DFT results

r²SCAN gives rhombohedral Ca2 Cd1 O6 Se1 (R-3) a total (electronic + ionic) dielectric constant of 17. rVV10 predicts that monoclinic Br2 O2 Pb2 Zn1 (C2/m) (remark: without LO-TO splitting) has a highest Γ-point phonon frequency of 561 cm⁻¹. LDA predicts that monoclinic As2 B1 Rb3 (C2/c) (at 1.5 GPa) has a cell volume per atom of 30 Å3/atom. As measured, As2 B1 Rb3 (C2/c) at ambient pressure has a volume of 34.62 Å³/atom (diffraction). HISS predicts that rhombohedral F6 Mo1 V1 (R-3) (+2.25% uniaxial strain along [11-20], other dimensions held) has a calculated energy gap of 3.7 eV. r²SCAN predicts that orthorhombic Al1 Au1 Sr2 (Amm2) has a formation energy from the elements of -0.5 eV atom⁻¹. r²SCAN gives Sc2Pt2Zn (C2/m) an electronic DOS in a window of about ±0.4 eV centered on the Fermi energy of 0.589 states/eV per atom and an ω_max(Γ) of the simulation cell of 269.3 cm⁻¹. PBEsol predicts that monoclinic lead antimonate (C2/m) (on the lattice of Ca2Sb2O7) has a lowest optical phonon frequency at Γ (imaginary shown as negative) of -101.5 cm⁻¹. r2SCAN+D3(BJ) predicts that monoclinic At2 F1 Y1 (Cm) has a calculated energy gap of 2.4 eV. PET-OMAD-S+D3(BJ) (machine-learned potential) gives orthorhombic Mg1 Te3 Zn2 (Imm2) a formation energy from the elements of -0.4 eV atom⁻¹. MACE-MPA-0+D3(BJ) (machine-learned potential) gives Li2Tl2STe3 (C2) a cell volume per atom of 30 Å3/atom. PET-OMat-S (machine-learned potential) predicts that hexagonal Ni2 Si1 Ti1 (P6_3/mmc) has a cell volume per atom of 13 Å3/atom. PET-OMat-S (machine-learned potential) gives TaIr (Cmcm) a shear modulus (VRH average) of 83.54 GPa, an aggregate Young's modulus Y (VRH) of 226.0 GPa, a total-energy difference E − E_P4/mmm of -10.25 meV/atom, a ν_VRH of 0.353, a polycrystalline longitudinal sound velocity of 4.440 km s⁻¹ and a transverse acoustic velocity vT in polycrystalline form of 2.118 km s⁻¹.